Calculated properties

| Compound | Symmetry | System | Functional | Remark | Result | experiment |
|---|---|---|---|---|---|---|
| InAlSb2 | Cm | -1% uniaxial strain along [001] | PBE | - | electron effective mass 0.07 m₀ | - |
| Hf₃ZrSe₈ | P4̄2m | - | SevenNet-0 (machine-learned potential) | - | formation energy per atom -1.15 eV per atom | - |
| InGa3Al2As6 | Cm | - | PBEsol | - | hole effective mass m_h* harmonically averaged over directions 0.125 m₀ | - |
| NbCrGe | P6̄2m | ε_[0001] = +4.5%, uniaxial | PBEsol | - | cell length a 6.591 Å; lattice parameter c 3.473 Å; ρ 8.294 g/cm³; avg. NN distance r_NN 2.507 Å; minimum first-shell coordination distance d_min of Cr 2.404 Å; longest Cr bond length in the first coordination shell 2.931 Å | - |
| CrTiNbN₃ | P3m1 | (0001) biaxial strain, ε = -3% | optB88-vdW | - | net magnetic moment μ 0.37 μ_B/atom | - |
| TiW3C2N2 | P3m1 | - | PBEsol | - | average volume per atom 10.1 Å³/atom | - |
| Y₂Al₂BN₅ | R3m | - | PET-MAD-S 1.6 (machine-learned potential) | - | formation energy per atom -1.01 eV per atom | - |
| Pd₂Pt₂SeSTe₂ | P3m1 | - | PET-OMat-S (machine-learned potential) | - | softest optical mode frequency at q = 0 (negative if unstable) -31.61 1/cm | - |
| NbMnCoTl | F-43m | - | PBEsol | not the ground state | DOS at the Fermi level 1.207 states/eV per atom; average band velocity magnitude at E_F 1.892 10⁵ m/s; spin polarization ratio near the Fermi energy -22.80 %; highest spin magnetic moment among all atomic sites 2.174 μB | - |
| Ge₃Si₃N₈ | R3 | - | PBEsol | - | electron effective mass 0.36 m₀ | - |
| SnGe₂SiO₈ | Pmmm | (001) biaxial strain, ε = +1.5% | MACE-MPA-0 (machine-learned potential) | - | average volume per atom 10.3 Å³/atom | - |
| Ga₄NAs₃ | Cmmm | P = 12 GPa | GFN1-xTB (tight binding) | doubtful: it relaxed to a cell whose proportions differ from the given one's by over 8% | average volume per atom 15.3 Å³/atom | - |
| cubic InP | F4̄3m | (001) biaxial strain, ε = -1% | LDA | - | softest optical mode frequency at q = 0 (negative if unstable) 310.1 1/cm | - |
| YAl₂ | Fd3̄m | - | r²SCAN+SOC | - | average volume per atom 20.2 Å³/atom | - |
| wurtzite MgO | P63mc | +3% biaxial strain in the (11-20) plane | PBEsol | - | hole effective mass m_h* harmonically averaged over directions 0.992 m₀; strain energy per atom 10.55 meV per atom; mean in-plane normal stress in the tension-positive convention 5.099 GPa | - |
| TlF | Pm-3m | - | MACE-MPA-0 (machine-learned potential) | - | average volume per atom 20.3 Å³/atom | TlF (Pma2): volume 20.52 Å³/atom (diffraction) |
| GdTiGe | I4/mmm | (001) biaxial strain, ε = -2% | r2SCAN | - | density of electronic states g(E) within roughly 0.2 eV on either side of the Fermi level 0.352 states/eV per atom; spin polarization ratio near the Fermi energy 24.55 %; highest spin magnetic moment among all atomic sites 7.042 μB | - |
| MgZn3O4 | Pm | +1.5% shear strain between [001] and [100] | PBEsol | - | strain energy per atom 0.322 meV per atom; σ_shear 0.573 GPa | - |
| YTi₄Cu₃O₁₂ | Im3̄ | ε_[111] = +1.6%, uniaxial | PBE | - | average volume per atom 10.5 Å³/atom | - |
| TaNbP₂ | P3m1 | - | PBE | - | formation energy per atom -0.19 eV per atom | - |
| NbWTe4 | P-6m2 | +3% uniaxial strain along [1-100] | PBE | - | computed VBM–CBM gap 0.00 eV | - |
| Cs6MnFeO5 | Cm | - | PBE+U | - | computed band gap on the k-point mesh, which may exceed the true gap (0 if below 0.1 eV) 0.95 eV | - |
| Au2ZnSiS4 | I-42m | at 6 GPa | PET-OMAD-S (machine-learned potential) | - | average volume per atom 18.8 Å³/atom | - |
| Sn₂SiGe₇C₁₀ | C2 | under +2.25% shear between [100] and [001] | r2SCAN | - | electron effective mass 0.34 m₀ | - |